Calculated properties

Crystal & Symmetry & Case & Functional & Result & experiment \\
\hline
InAlSeTe & P3m1 & Co substituting for In (next to 1 Al and 3 Te), 1 in 8 & rev-vdW-DF2 & lattice constant a 4.022 Å; lattice constant c 16.94 Å; mean distance from the doped site to its 4 nearest neighbours 2.400 Å; change in volume per atom -3.276 % & - \\
cubic ZnS & - & - & PBE & lattice constant a 5.434 Å & a = 5.41 Å (cubic, 300 K) \\
HfTiO4 & P21/m & - & PBEsol & lattice constant a 6.175 Å; lattice constant b 3.849 Å; lattice constant c 9.274 Å; density 4.376 g/cm³; mean distance to the nearest neighbour 1.881 Å; β of the conventional cell 91.36 ° & HfTiO4 (Pbcn): density = 7.21 g/cm³ \\
LaYAl2O6 & Imm2 & - & PBEsol & lattice constant a 5.289 Å; lattice constant b 7.472 Å; lattice constant c 5.315 Å & - \\
La2O3 & P6/mmm & N(O) defect, under +2% of biaxial strain in the (0001) plane, 1 in 18 & PBEsol & lattice constant a 6.425 Å; lattice constant c 3.247 Å; mean distance from the doped site to its 4 nearest neighbours 2.518 Å; change in volume per atom 0.419 % & - \\
Ge2Sb2Se5 & P-3m1 & - & r2SCAN+rVV10 & lattice constant a 3.997 Å; lattice constant c 16.20 Å; density 5.807 g/cm³; mean distance to the nearest neighbour 2.790 Å; mean spacing of the layers 16.20 Å & - \\
ZrMo2 & I4_1/amd & Sc(Zr) defect, under -0.8% of biaxial strain in the (001) plane, 25% Sc & PBEsol & lattice constant a 5.282 Å & - \\
CdSiO3 & R32 & Zn(Cd) defect, 1 in 8 & PBE & lattice constant a 5.260 Å; lattice constant c 13.07 Å; mean distance from the doped site to its 3 nearest neighbours 1.914 Å; change in volume per atom -1.051 % & - \\
gamma-GaSe & R3m & - & PBE+D3(BJ) & lattice constant a 3.780 Å; lattice constant c 23.82 Å & a = 3.74, c = 23.86 Å (hexagonal, c = 23.86 polytype) \\
ordered MoS1.5Se0.5 & P3m1 & Sb(Se) defect, 1 in 4 & PBE+D3(BJ) & lattice constant a 3.179 Å; lattice constant c 12.34 Å; mean distance from the doped site to its 3 nearest neighbours 2.773 Å; change in volume per atom 0.874 % & - \\
Ga2AlN3 & Cm & - & PBEsol & lattice constant a 11.62 Å; lattice constant b 3.158 Å; lattice constant c 7.494 Å; β of the conventional cell 105.1 ° & - \\
In6SbAs2P3 & P31m & - & r2SCAN & lattice constant a 7.429 Å; lattice constant c 7.054 Å & - \\
InGa4Al2Sb7 & Cm & - & PBEsol & lattice constant a 7.579 Å; lattice constant b 4.376 Å; lattice constant c 25.15 Å & - \\
tetragonal BiOI & - & Ge(Bi) defect, 1 in 8 & rev-vdW-DF2 & lattice constant a 3.975 Å; lattice constant c 9.234 Å; mean distance from the doped site to its 4 nearest neighbours 2.012 Å; change in volume per atom -1.660 % & - \\
ZrNbO4 & P-4m2 & In(Zr) defect, 1 in 4 & PBEsol & lattice constant a 3.550 Å; lattice constant c 5.148 Å; mean distance from the doped site to its 4 nearest neighbours 2.102 Å; change in volume per atom 1.267 % & - \\
TaMo & Cmmm & Mn(Mo) defect, 25% Mn & PBE & lattice constant a 3.200 Å; lattice constant b 4.623 Å; lattice constant c 4.416 Å; mean distance from the doped site to its 8 nearest neighbours 2.769 Å; change in volume per atom -3.121 % & - \\
PbCdTe2 & R-3m & - & PBEsol & lattice constant a 4.404 Å; lattice constant c 21.46 Å; density 7.945 g/cm³; mean distance to the nearest neighbour 3.066 Å; shortest distance between two atoms 3.020 Å & - \\
ordered Ge2.5Si0.5N4 & F-43m & - & PBEsol & lattice constant a 8.168 Å & - \\
4H-Au & P6_3/mmc & - & LDA & lattice constant a 2.841 Å; lattice constant c 9.490 Å; density 19.72 g/cm³; mean distance to the nearest neighbour 2.841 Å; mean distance from Au to its 12 nearest neighbours 2.863 Å & Au (fc cubic, Fm-3m): density = 19.3 g/cm³ (293 K) \\
TaGe2 & P3212 & - & PBE & lattice constant a 5.002 Å; lattice constant c 6.811 Å & - \\
CuAu-ordered GaAlAs2 & P-4m2 & - & PBEsol & lattice constant a 4.012 Å; lattice constant c 5.667 Å; density 4.487 g/cm³; mean distance to the nearest neighbour 2.456 Å; mean distance from As to its 4 nearest neighbours 2.456 Å & - \\
K2NiF4-type Cs2AgF4 & I4/mmm & - & PBE & lattice constant a 4.540 Å; lattice constant c 14.81 Å; density 4.891 g/cm³; mean distance to the nearest neighbour 2.470 Å; shortest distance between two atoms 2.214 Å & a = 4.581, c = 14.192 Å (K2NiF4 type) \\
MoSe2 & - & 2D sheet & LDA & lattice constant a 3.241 Å; mean distance to the nearest neighbour 2.498 Å; height between the outermost atoms 3.310 Å; mean distance from Se to its 3 nearest neighbours 2.498 Å & - \\
MnP-type PdSi & Pnma & - & PBE & lattice constant a 5.617 Å; lattice constant b 3.460 Å; lattice constant c 6.194 Å & a = 5.617, b = 3.391, c = 6.153 Å (diffraction, on the paper's own axes) \\